First-principles data

Calculations on LaNi<sub>3</sub> (R-3m) (-1% uniaxial deformation along [1-100]) with DFT-PBEsol yield a cell volume per atom of 15 Å³/atom. When unstrained LaNi3 (R-3m) is measured, the volume is 15.56 Å³/atom (diffraction).
Calculations on NbSn2S6 (P-3m1) with rVV10 yield a cell volume per atom of 22 Å³/atom.
Calculations on zinc-blende BP (F-43m) with DFT-PBE yield a cell volume per atom of 12 Å³/atom. In the lab, it shows a volume of 11.77 Å³/atom (diffraction).
Calculations on AuAg<sub>2</sub>CuIn<sub>12</sub> (Pmm2) (-0.8% equibiaxial strain in (100)) with PET-OMat-S (machine-learned potential) yield a cell volume per atom of 25 Å³/atom.
With PBE+D3(BJ), we obtain for Mo3ReS8 (P-6m2) (-3% equibiaxial strain in (0001)) a cell volume per atom of 16 Å³/atom.
With MACE-MPA-0 (machine-learned potential), we obtain for ScNO<sub>4</sub> (I4<sub>1</sub>/amd) a cell volume per atom of 10 Å³/atom.
Calculations on InAl5N5Sb (P3m1) (+2% biaxial strain in the (0001) plane) with DFT (r2SCAN) yield a cell volume per atom of 14 Å³/atom.
Calculations on NiAs-type PtSb (P63/mmc) with PET-OMAD-S (machine-learned potential) yield a cell volume per atom of 21 Å³/atom. Measurements on PtSb (P63/mmc) find a volume of 20.20 Å³/atom (diffraction).
Calculations on TiTaSi<sub>2</sub> (R-3m) with DFT-PBEsol yield a cell volume per atom of 16 Å³/atom.
Calculations on InSc<sub>2</sub>N<sub>3</sub> (C2/m) with PET-MAD-S 1.6 (machine-learned potential) yield a cell volume per atom of 14 Å³/atom.
Calculations on H<sub>2</sub>MnFeO<sub>4</sub> (Pmc2<sub>1</sub>) (external pressure of 6 GPa) with DFT (r2SCAN) yield a cell volume per atom of 8 Å³/atom.
With DFT-PBEsol, we obtain for CoGe<sub>2</sub> (Cmce) a cell volume per atom of 14 Å³/atom.